Simulation summary

compound  symmetry  case  method  remark  result  lab value
cubic Ba2BiTaO6  No. 225  -  SevenNet-l3i5 (machine-learned potential)  -  ΔE_f -2.53 eV per atom  -
CdInGaO4  No. 160  on the lattice of CdInAlO4  PBEsol  doubtful  hole conductivity effective mass (directional harmonic mean) 1.050 m_e  -
ordered Zr0.5Ti0.5O2  No. 115  at 2.5 GPa  rSCAN  doubtful  electron effective mass 1.12 m_e  -
EuFe2PAs  No. 107  -0.8% uniaxial strain along [100]  SevenNet-0 (machine-learned potential)  -  cell volume per atom 16.2 Å³ per atom  -
LiBiI4  No. 12  -  PBE  doubtful  hole conductivity effective mass (directional harmonic mean) 2.444 m_e  -
In5GaP6  Pm  -  GW (G0W0 from PBE)  -  theoretical band-gap energy 1.36 eV  -
Cu5Co3  No. 187  -  PBE  -  net magnetic moment μ 0.62 μB/atom  -
LiFeP2O7  No. 4  -1% uniaxial strain along [001]  PBE  not the ground state  cell volume per atom 12.3 Å³ per atom  unstrained LiFeP2O7 (P21): volume = 11.60 Å³/atom (diffraction)
Hf2ZrS6  -  two-dimensional crystal  WC  -  valence band maximum below the vacuum level 6.34 eV  -
GaN  P63/mmc  -  GW (G0W0 from PBE)  -  theoretical band-gap energy 2.30 eV  GaN (hexagonal (C6v)): band gap = 3.5 eV (single crystal, direct)
Si2CGe  No. 6  -  PBEsol  -  density of states N(E) averaged over approximately E_F ± 0.4 eV 0.132 states/eV per atom  -
alpha-Na2MoO4  -  +1% uniaxial strain along [001]  PBEsol  -  E_strained − E_unstrained 0.285 meV per atom; stress along the uniaxial loading direction (positive for tension) 0.817 GPa  -
AlV3O6  No. 146  -  PBE  -  cell volume per atom 9.8 Å³ per atom  -
ordered Mg0.5Zn0.5O  No. 166  -  PBE  -  theoretical direct gap E_g,dir 2.716 eV  Mg0.5Zn0.5O (alloy, P63mc): band gap = 4.5 eV (film)
Ge2SiC  No. 115  +1% biaxial strain in the (001) plane  r²SCAN  -  density of states N(E) averaged over approximately E_F ± 0.2 eV 0.046 states/eV per atom  -
SiZrN2  No. 123  -  PET-OMAD-S (machine-learned potential)  -  elastic constant C44 35.52 GPa; Poisson's ratio (Hill) 0.314; aggregate compressional wave velocity V_P 7.275 km/s; transverse acoustic velocity v_T in polycrystalline form 3.790 km/s; Debye temperature derived from elastic moduli 566.8 K  -
ZrGeO4  No. 31  +3% biaxial strain in the (100) plane  LDA  -  electron effective mass 0.37 m_e  -
glaserite-type K3NaCr2O8  -  +1% uniaxial strain along [0001]  r²SCAN  doubtful  hole conductivity effective mass (directional harmonic mean) 4.017 m_e  -
SrCaZr2O6  No. 65  -  PBE  -  cell volume per atom 13.8 Å³ per atom  -
ordered In0.5Ga0.5Sb  No. 156  +1% biaxial strain in the (0001) plane  PBEsol  -  E_strained − E_unstrained 1.485 meV per atom; average in-plane stress (σ_xx + σ_yy)/2 (tensile > 0) 0.968 GPa  -
Hf2S3O  No. 4  -1.6% biaxial strain in the (100) plane  PET-MAD-S 1.6 (machine-learned potential)  -  cell volume per atom 18.5 Å³ per atom  -
ordered W0.75Mo0.25Se2  No. 187  +1% biaxial strain in the (0001) plane, other dimensions held  PBE+D3(BJ)  -  hole conductivity effective mass (directional harmonic mean) 0.845 m_e; E_strained − E_unstrained 2.705 meV per atom; average in-plane stress (σ_xx + σ_yy)/2 (tensile > 0) 2.251 GPa  -
MgZnSSe  No. 156  -  LDA  -  cell volume per atom 22.0 Å³ per atom  -
Ca3VO4  No. 221  -  revPBE  -  ΔE_f -2.41 eV per atom  -